First-principles data

ferroelectric LiNbO₃ (R3c, no. 161), zinc dopant on a lithium site (Zn_Li), 1 out of 8 by r2SCAN0 (remark: doubtful: the k-mesh, or the interpolation on it, may be too coarse) → calculated largest E_g near the Fermi energy 4.658 eV; vs experimental value: undoped LiNbO3 (R3c): band gap = 3.9 eV
K2NiF4-type Ca₂SiO₄ by GW (G0W0 from r2SCAN) → calculated largest E_g near the Fermi energy 7.006 eV, calculated ε(lowest unoccupied) − ε(highest occupied) 7.006 eV
CuBC₄N₄ (P4̄3m, no. 215) by HLE17 → calculated largest E_g near the Fermi energy 3.703 eV, calculated ε(lowest unoccupied) − ε(highest occupied) 3.703 eV
AgZn₂GaSe₄ (Pm, no. 6) by HSE06 → calculated largest E_g near the Fermi energy 0.546 eV, calculated ε(lowest unoccupied) − ε(highest occupied) 0.546 eV
chalcopyrite CuInSe2 (I-42d), Ca substituting for In, 1 in 8 by HSE06 → calculated largest E_g near the Fermi energy 0.847 eV, calculated ε(lowest unoccupied) − ε(highest occupied) 0.000 eV; vs experimental value: undoped CuInSe2 (I-42d): band gap = 1.0 eV
Al₅As₃Se₃ (Pm, no. 6), neutral selenium vacancy (V_Se) (2-fold site), calculated in a cell of 33 atoms by HSE06 → calculated largest E_g near the Fermi energy 1.950 eV, calculated ε(lowest unoccupied) − ε(highest occupied) 1.950 eV
Ag₂Ga₂Se₃Te (C2, no. 5) by HSE06 → calculated largest E_g near the Fermi energy 1.343 eV, calculated ε(lowest unoccupied) − ε(highest occupied) 1.343 eV
BiIn2SbTe6, neutral Te vacancy (site 5 of 6) in a sheet, 20-atom cell by HSE03 → calculated largest E_g near the Fermi energy 0.523 eV, calculated ε(lowest unoccupied) − ε(highest occupied) 0.523 eV
HoVO₄ (I4₁/amd, no. 141), neutral holmium vacancy (Vac_Ho), calculated in a cell of 36 atoms by HSE06 → calculated largest E_g near the Fermi energy 1.072 eV, calculated ε(lowest unoccupied) − ε(highest occupied) 0.458 eV, net magnetic moment of the simulation cell (spin only) 23 μB, maximum atom-resolved spin moment 4.410 μB; vs experimental value: undoped HoVO4 (I41/amd): band gap = 3.79 eV (optical absorption)
Ba₂BiNbO₆ (I4/m, no. 87) by HISS → calculated largest E_g near the Fermi energy 3.794 eV, calculated ε(lowest unoccupied) − ε(highest occupied) 3.794 eV; vs experimental value: Ba2BiNbO6 (double perovskite, R-3): band gap = 2.8 eV (film, 300 K, UV-vis-NIR absorption)
NaAg₂Cl₃ (I4/mmm, no. 139), bromine dopant on a chlorine site (Br_Cl) (next to 5 Ag and 1 Na), 1 out of 15 by DD-RSH-CAM → calculated largest E_g near the Fermi energy 4.309 eV, calculated ε(lowest unoccupied) − ε(highest occupied) 4.309 eV
RbYIn₂Cl₆ (R3, no. 146), neutral hydrogen interstitial (Hᵢ), calculated in a cell of 30 atoms by HSE06 → calculated largest E_g near the Fermi energy 1.954 eV, calculated ε(lowest unoccupied) − ε(highest occupied) 1.149 eV, net magnetic moment of the simulation cell (spin only) 1 μB, maximum atom-resolved spin moment 0.164 μB
La₄NS₃Cl₃ (P6₃mc, no. 186), germanium dopant on a nitrogen site (Ge_N), 1 out of 4 by HSE06 → calculated largest E_g near the Fermi energy 1.313 eV, calculated ε(lowest unoccupied) − ε(highest occupied) 0.633 eV, net magnetic moment of the simulation cell (spin only) 1 μB, maximum atom-resolved spin moment 0.299 μB
LaSF (P6̄m2, no. 187), chlorine dopant on a fluorine site (Cl_F), 1 out of 18 by RS-DDH → calculated largest E_g near the Fermi energy 2.852 eV, calculated ε(lowest unoccupied) − ε(highest occupied) 2.852 eV; vs experimental value: undoped LaSF (tetragonal, PbFCl type, P4/nmm): optical gap = 3.0 eV (diffuse reflectance)
Al₈As₇Sb (Cm, no. 8), neutral aluminum vacancy (V_Al) (site 5 of 8), calculated in a cell of 32 atoms by HSE06 → calculated largest E_g near the Fermi energy 1.431 eV, calculated ε(lowest unoccupied) − ε(highest occupied) 0.000 eV
Sn₃Ge₅Si₄ (Cm, no. 8), carbon dopant on a germanium site (C_Ge) (site 5 of 5), 1 out of 15 by HSE06 → calculated largest E_g near the Fermi energy 0.205 eV, calculated ε(lowest unoccupied) − ε(highest occupied) 0.205 eV
LaInOSe₂ (Aem2, no. 39), lutetium dopant on a lanthanum site (Lu_La), 1 out of 8 by PBEsol → calculated largest E_g near the Fermi energy 0.809 eV, calculated ε(lowest unoccupied) − ε(highest occupied) 0.809 eV
In2Te5 (P1), Si substituting for In (site 2 of 2), 1 in 8 by HSE06+D3(BJ) → calculated largest E_g near the Fermi energy 0.823 eV, calculated ε(lowest unoccupied) − ε(highest occupied) 0.000 eV
AuInTe₂, neutral antisite tellurium on the indium sublattice (Te_In) in a sheet, calculated in a cell of 32 atoms by HSE12 → calculated largest E_g near the Fermi energy 1.272 eV, calculated ε(lowest unoccupied) − ε(highest occupied) 1.272 eV, net magnetic moment of the simulation cell (spin only) 1 μB, maximum atom-resolved spin moment 0.350 μB
Ag₂AuGaF₆ (C2/m, no. 12) by HSE06 → calculated largest E_g near the Fermi energy 2.840 eV, calculated ε(lowest unoccupied) − ε(highest occupied) 2.840 eV
Ag₂ZnSiO₄ (Pc, no. 7) by r2SCANh → calculated largest E_g near the Fermi energy 1.923 eV, calculated ε(lowest unoccupied) − ε(highest occupied) 1.923 eV
K₄H₃F (Pm3̄m, no. 221), oxygen dopant on a fluorine site (O_F), 1 out of 4 by PBEsol → calculated largest E_g near the Fermi energy 3.281 eV, calculated ε(lowest unoccupied) − ε(highest occupied) 0.000 eV
Cs₂Li₃GaO₄ (Ibam, no. 72), nickel dopant on a lithium site (Ni_Li) (site 2 of 2), 1 out of 12 by HSE06 → calculated largest E_g near the Fermi energy 2.708 eV, calculated ε(lowest unoccupied) − ε(highest occupied) 2.708 eV, net magnetic moment of the simulation cell (spin only) 1 μB, maximum atom-resolved spin moment 0.948 μB
Zn₃Ga₂Sn₃N₈ (P4̄, no. 81) by r2SCAN+SOC → calculated largest E_g near the Fermi energy 0.524 eV, calculated ε(lowest unoccupied) − ε(highest occupied) 0.524 eV
CdZn₃S₂Se₂ (Amm2, no. 38), arsenic dopant on a sulfur site (As_S) (next to 2 Cd and 2 Zn), 12.5% As doping by DD-r2SCANH (remark: doubtful: the run may have ended in a false, metastable or unconverged electronic or spin state) → calculated largest E_g near the Fermi energy 1.690 eV, net magnetic moment of the simulation cell (spin only) 0.000 μB, maximum atom-resolved spin moment 0.000 μB
Sr₃VN₃ (Cmcm, no. 63), neutral nitrogen self-interstitial (Nᵢ), calculated in a cell of 28 atoms by HSE06 → calculated largest E_g near the Fermi energy 1.211 eV, calculated ε(lowest unoccupied) − ε(highest occupied) 1.211 eV, net magnetic moment of the simulation cell (spin only) 1 μB
Mg₂Cd₄Se₅Te (P3m1, no. 156), zinc dopant on a magnesium site (Zn_Mg) (next to 3 Se and 1 Te), 1 out of 8 by PBE0 → calculated largest E_g near the Fermi energy 1.779 eV, calculated ε(lowest unoccupied) − ε(highest occupied) 1.779 eV
HgIn₄P₄S (R3m, no. 160), antimony dopant on a sulfur site (Sb_S), 1 out of 4 by r2SCAN (remark: doubtful: the moment doesn't fit the electron count, so bands are partly filled on this k-mesh) → calculated largest E_g near the Fermi energy 0.304 eV, calculated ε(lowest unoccupied) − ε(highest occupied) 0.000 eV
CdSe (R3m, no. 160) by HSE06 → calculated largest E_g near the Fermi energy 1.554 eV, calculated ε(lowest unoccupied) − ε(highest occupied) 1.554 eV; vs experimental value: CdSe (phase not stated): band gap = 1.74 eV (bulk material)
RbKAuP (Ama2, no. 40) by LC-ωPBE → calculated largest E_g near the Fermi energy 5.444 eV, calculated ε(lowest unoccupied) − ε(highest occupied) 5.444 eV
CsInF3 (R-3) by B3LYP → calculated largest E_g near the Fermi energy 4.491 eV, calculated ε(lowest unoccupied) − ε(highest occupied) 4.491 eV
In₂TeS, ultrathin sheet by LDA → calculated largest E_g near the Fermi energy 0.769 eV, calculated ε(lowest unoccupied) − ε(highest occupied) 0.769 eV